Calculated properties

PBEsol run on LiCu₃MnSe₄ in #215 finished: DOS near EF (about ±0.4 eV) = 0.431 states/eV per atom, degree of spin polarisation around EF = 84.32 %, highest spin magnetic moment among all atomic sites = 3.067 μ_B
r2SCAN run on YFeGe2 in R-3m, (11-20) surface, 4.0 Å film (remark: not the ground state) finished: DOS near EF (about ±0.2 eV) = 0.581 states/eV per atom, degree of spin polarisation around EF = -52.98 %, highest spin magnetic moment among all atomic sites = 2.849 μ_B
r2SCAN run on V₂WMoSi₈ in #10, Nb_V (site 2 of 2), substituted fraction x = 1/4 finished: DOS near EF (about ±0.4 eV) = 0.296 states/eV per atom
r2SCAN run on TaRu₂In in #123 finished: a-axis length = 3.183 Å, lattice constant c = 6.349 Å
r2SCAN run on D024 ZrPt₃ in #194, (0001) facet, d_slab = 16.2 Å (remark: doubtful: the differences between the cells may be largely numerical noise or rounding) finished: E_vac − EF = 4.99 eV
MS-B86bl run on Pt₃In in #139, (100) facet, d_slab = 6.1 Å finished: calculated electronic band gap = 0.00 eV; vs experimental value: bulk Pt3In (Cu3Au type, Pm-3m): band gap = 0 eV (a metal, no gap)
PBEsol run on Y5Zn in P4/mmm, (110) surface, 10.0 Å film finished: DOS near EF (about ±0.2 eV) = 1.673 states/eV per atom
PET-OMAD-S (machine-learned potential) run on W₆IrAl in #200, Hg_Al, substituted fraction x = 1/4 finished: energy of substitution = 2.72 eV
r2SCAN run on Be₄Fe₃RuSi₄ in #44 finished: E_mix (ref. BeRuSi and BeFeSi, both I4mm) = 21.77 meV per atom
r2SCAN run on Zn₂CrAl₃O₈ in #166, V_Zn×, 28 atoms/cell (remark: doubtful: the run may have ended in a false, metastable or unconverged electronic or spin state) finished: highest spin magnetic moment among all atomic sites = 2.143 μ_B
PBEsol run on Rb2PtC4N4 in Imma finished: a-axis length = 7.398 Å, length of lattice vector b = 11.09 Å, lattice constant c = 11.14 Å; vs experimental value: a = 7.438, b = 11.143, c = 11.19 Å (diffraction, on the paper's own axes)
r²SCAN+rVV10 run on CaNi₂O₅ in #59, (100) facet, d_slab = 5.4 Å finished: ionization energy = 4.52 eV